Simulation summary

According to r2SCAN+U+rVV10, Cs₃CoCl₅ (space group Pnma) has a volume of 33.5 Å³/atom. In the lab, Cs3CoCl5 (I4/mcm) shows a volume of 32.97 Å³/atom (diffraction).

At the PBEsol+DMFT at 600 K with a fixed double counting, paramagnetic level, Ti₃W₂MoB₄ (space group Amm2) (double counting: fixed, bands: pbesol, kelvin: 600) shows a paramagnet's gap by DMFT of 0.0 eV, a mass enhancement by DMFT of 1.06, an electronic heat capacity coefficient γ by DMFT, per formula unit of 6.7 mJ/(mol K²), a lasting local moment by DMFT of 0.06 μB and an instantaneous local moment by DMFT of 1.717 μB.

According to r2SCAN+rVV10, CuZn2GaS4 (space group I-42m) has a formation energy of -0.84 eV/atom.

At the DFT-r2SCAN level, Sr₂Pb₃O₈ (space group C2/m) shows a calculated band gap of 1.66 eV.

According to DFT-r2SCAN, Ac₂PuO₆ (space group Pnnm) has a shear modulus of 18 GPa and a Young's modulus of 50 GPa.

According to DFT-r2SCAN, Sr₄Ac (space group R-3m) has a density of 3.52 g/cm³, a cohesive energy of 2.12 eV/atom and a states at Fermi level of 0.95 per eV per atom.

According to AMSET (on r2SCAN's bands), CuCdGaS₃ (space group I-42d) (light: lamp, lifetime: 1, gap: HSE06, bands: semilocal) has a mobility of electrons in the cell of 398.2 cm²/(V s) and a mobility of holes in the cell of 15.5 cm²/(V s).

At the r2SCAN+rVV10 level, rhombohedral Sb₂Te₃ (space group R-3m) shows a mean linear thermal expansion at 300 K in the full quasi-harmonic approximation by r2SCAN of 18.4 10⁻⁶/K and a share of the positive part of the expansion at 300 K that modes with a negative Grüneisen parameter cancel, by r2SCAN of 1 %.